DFT results

compound  space group  case  functional  remark  result  experiment
tetragonal FeNaAs  P4/nmm, tetragonal  (001) plane strained biaxially by -2.4%  PBEsol  doubtful: the average over energy may be far from the value at the Fermi level itself, and can even change the other way  density of states within about 0.2 eV of the Fermi level 0.542 states/eV per atom  -
tetragonal ordered Ta0.5Nb0.5Co3  P4/mmm, tetragonal  -  PBE  -  density of states within about 0.2 eV of the Fermi level 0.917 states/eV per atom  -
cubic Mn2CoFe  F-43m, cubic  (111) plane strained biaxially by +2%  PBE  -  density of states within about 0.2 eV of the Fermi level 0.997 states/eV per atom; mean Fermi velocity 1.713 10⁵ m/s; spin polarisation near the Fermi level 69.19 %; largest spin moment on one atom 2.650 μB; energy relative to the unstrained cell 11.06 meV/atom; mean in-plane stress, positive in tension 7.576 GPa  -
orthorhombic ordered Hf0.5Ti0.5GeSi  F222, orthorhombic  -  SCAN  -  density of states within about 0.2 eV of the Fermi level 0.331 states/eV per atom  -
rhombohedral WZr2Hf2C5  R-3m, rhombohedral  (0001) plane strained biaxially by +1%  LAK  -  density of states within about 0.2 eV of the Fermi level 0.195 states/eV per atom  -
orthorhombic Co3La2  Cmce, orthorhombic  -  LDA  -  density of states within about 0.2 eV of the Fermi level 0.988 states/eV per atom; spin polarisation near the Fermi level -31.39 %; largest spin moment on one atom 0.895 μB  ordered moment 0.35 μB (powder, for Co, neutron diffraction)
TeMoO6  Pmm2  at 3 GPa  PBE  doubtful  density of states within about 0.2 eV of the Fermi level 0.084 states/eV per atom  -
L12 ScAl3  Pm-3m  -  r2SCAN  -  density of states within about 0.2 eV of the Fermi level 0.288 states/eV per atom  -
La2NiSiS6  P4/mmm  -  WC  -  density of states within about 0.2 eV of the Fermi level 0.348 states/eV per atom  -
tetragonal ordered Hf0.6Ti0.4N  I4/mmm, tetragonal  -  LAK  -  density of states within about 0.2 eV of the Fermi level 0.389 states/eV per atom  -
orthorhombic SbB3N4  Imm2, orthorhombic  under an applied pressure of 3 GPa  optB86b-vdW  -  density of states within about 0.2 eV of the Fermi level 0.210 states/eV per atom  -
monoclinic PtTiSi2  P21/m, monoclinic  (001) plane strained biaxially by +0.75%  WC  -  density of states within about 0.2 eV of the Fermi level 0.328 states/eV per atom; energy relative to the unstrained cell 1.268 meV/atom; mean in-plane stress, positive in tension 1.631 GPa  -
hexagonal Pd2La  P6/mmm, hexagonal  (0001) plane strained biaxially by +2%  r2SCAN  -  density of states within about 0.2 eV of the Fermi level 0.503 states/eV per atom; mean Fermi velocity 4.772 10⁵ m/s  -
orthorhombic YAuH4  Cmmm, orthorhombic  under an applied pressure of 4.5 GPa  PBE+D3(BJ)  -  density of states within about 0.2 eV of the Fermi level 0.091 states/eV per atom  -
ordered NbSe1.5S0.5  -  isolated sheet, biaxial in-plane strain ε = +0.75%  PBEsol  -  density of states within about 0.2 eV of the Fermi level 0.800 states/eV per atom; energy relative to the unstrained cell 1.181 meV/atom; mean in-plane stress, positive in tension 0.972 N/m  -
monoclinic Ni2PtCoSi4  Pm, monoclinic  -  TPSS  -  density of states within about 0.2 eV of the Fermi level 0.283 states/eV per atom  -
rhombohedral Mo3WNb3  R3m, rhombohedral  (0001) plane strained biaxially by +3%  r2SCAN  -  density of states within about 0.2 eV of the Fermi level 0.743 states/eV per atom; energy relative to the unstrained cell 30.03 meV/atom; mean in-plane stress, positive in tension 8.893 GPa  -
L12 Ni3Pt  -  lattice parameters set to PtCu3 values  PBE  -  density of states within about 0.2 eV of the Fermi level 1.703 states/eV per atom; mean Fermi velocity 2.418 10⁵ m/s; spin polarisation near the Fermi level -72.85 %; largest spin moment on one atom 0.754 μB  -
orthorhombic Ni3Pd3FeMn  Pmmm, orthorhombic  uniaxial strain ∥ [010]: +2.4%, transverse dimensions constant  r2SCAN  -  density of states within about 0.2 eV of the Fermi level 0.494 states/eV per atom; spin polarisation near the Fermi level -43.96 %; largest spin moment on one atom 4.036 μB; energy relative to the unstrained cell 5.783 meV/atom; uniaxial stress, positive in tension 5.811 GPa  -
monoclinic ScBN2  C2/m, monoclinic  -  LDA  -  density of states within about 0.2 eV of the Fermi level 0.131 states/eV per atom  -
tetragonal ordered Sr0.5Ca0.5RuO3  I-42m, tetragonal  -  PBE  -  density of states within about 0.2 eV of the Fermi level 0.522 states/eV per atom; spin polarisation near the Fermi level -29.48 %; largest spin moment on one atom 1.205 μB  -
rock-salt SnSb  -  uniaxial strain ∥ [001]: -1%  LDA  -  density of states within about 0.2 eV of the Fermi level 0.429 states/eV per atom; mean Fermi velocity 13.82 10⁵ m/s; energy relative to the unstrained cell 1.557 meV/atom; uniaxial stress, positive in tension -1.585 GPa  -
trigonal CuCrSeTe  P3m1, trigonal  -  LDA  -  density of states within about 0.2 eV of the Fermi level 0.254 states/eV per atom; mean Fermi velocity 3.398 10⁵ m/s; spin polarisation near the Fermi level 66.19 %; largest spin moment on one atom 3.010 μB  -
cubic Ta  Im-3m, cubic  -  PBEsol  -  density of states within about 0.2 eV of the Fermi level 1.305 states/eV per atom; mean Fermi velocity 6.148 10⁵ m/s; melting point 2962 K  melting point 3270 K (bcc)
orthorhombic Pd5PtSi3  Amm2, orthorhombic  -  PBEsol  -  density of states within about 0.2 eV of the Fermi level 0.208 states/eV per atom  -
D022 TaAl3  I4/mmm  at 8 GPa  PBEsol  -  density of states within about 0.2 eV of the Fermi level 0.142 states/eV per atom; Drude plasma energy (mean over directions) 2.031 eV; Drude plasma energy (in the basal plane) 2.000 eV; Drude plasma energy (along c) 2.092 eV; resistivity times mean free path, ρλ (mean over directions) 52.05 10⁻¹⁶ Ω m²; resistivity times mean free path, ρλ (in the basal plane) 58.35 10⁻¹⁶ Ω m²  -
B1 SiC  -  (001) plane strained biaxially by +3%  PBE  -  density of states within about 0.2 eV of the Fermi level 0.158 states/eV per atom; mean Fermi velocity 5.410 10⁵ m/s; energy relative to the unstrained cell 17.17 meV/atom; mean in-plane stress, positive in tension 9.992 GPa  -
cubic MgSr  Pm-3m, cubic  -  WC  -  density of states within about 0.2 eV of the Fermi level 0.903 states/eV per atom; mean Fermi velocity 4.664 10⁵ m/s  -
tetragonal Nb2Zr3C5  I4/mmm, tetragonal  under an applied pressure of 10 GPa  PBE  -  density of states within about 0.2 eV of the Fermi level 0.292 states/eV per atom  -
rock-salt HfC  Fm-3m  at 5 GPa  PBEsol  -  density of states within about 0.2 eV of the Fermi level 0.143 states/eV per atom; Drude plasma energy (mean over directions) 3.545 eV; resistivity times mean free path, ρλ (mean over directions) 27.05 10⁻¹⁶ Ω m²  -
AlB2-type NbB2  -  uniaxial strain ∥ [1-100]: +1.5%  SCAN  -  density of states within about 0.2 eV of the Fermi level 0.329 states/eV per atom; mean Fermi velocity 8.343 10⁵ m/s; energy relative to the unstrained cell 3.517 meV/atom; uniaxial stress, positive in tension 7.670 GPa  -
ScPtNiSi2  I4mm  -  PBEsol  -  density of states within about 0.2 eV of the Fermi level 0.476 states/eV per atom  -